Calculated properties

[MS-PBEl] fcc copper, [110] axis strained uniaxially by -1%: mean density of states in a window of roughly ±0.2 eV centred on EF = 0.295 states/eV per atom, mean magnitude of the group velocity on the Fermi surface = 10.99 10⁵ m/s, strain-induced change in total energy = 1.194 meV atom⁻¹, uniaxial stress (+ tensile, − compressive) = -2.005 GPa
[HSE06+D3(BJ)] CaNa2S2 in P-3m1: calculated electronic band gap = 4.13 eV
[HSE06] BaCu2GeSe4 in I222, +0.75% equibiaxial strain in (001): calculated electronic band gap = 1.30 eV [experiment: unstrained BaCu2GeSe4 (P31): band gap 1.91 eV (powder, optical)]
[HSE06] Pb4SeTe3 in P4/mmm: lattice parameter a = 4.553 Å, cell parameter along the c axis = 12.88 Å, D_calc = 8.024 g/cm³, average nearest-neighbor distance = 3.175 Å, shortest Pb nearest-neighbour distance = 3.113 Å, longest Pb–X distance (X = first-shell neighbor) = 3.328 Å
[r²SCAN] V4GePN2 in P-6m2: lattice parameter a = 3.017 Å, cell parameter along the c axis = 11.42 Å, D_calc = 6.187 g/cm³, average nearest-neighbor distance = 2.141 Å
[HSE12] CdSe (cadmium selenide) in Fm-3m, -2% equibiaxial strain in (001) (remark: doubtful): calculated direct band gap = 2.350 eV [experiment: unstrained CdSe (P63mc): band gap 1.8 eV (0 K)]
[r2SCAN-L] La3FeRu2Co6 in C2/m: mean density of states in a window of roughly ±0.4 eV centred on EF = 0.948 states/eV per atom, DOS spin polarization near EF = -37.43 %, highest spin moment of any atom = 2.468 μB
[r2SCAN+SOC] Ni3AgAu2In6 in R-3, +4.5% biaxial strain in the (0001) plane, other dimensions held: mean density of states in a window of roughly ±0.4 eV centred on EF = 0.476 states/eV per atom, strain-induced change in total energy = 43.87 meV atom⁻¹, mean biaxial stress (tension positive) = 7.022 GPa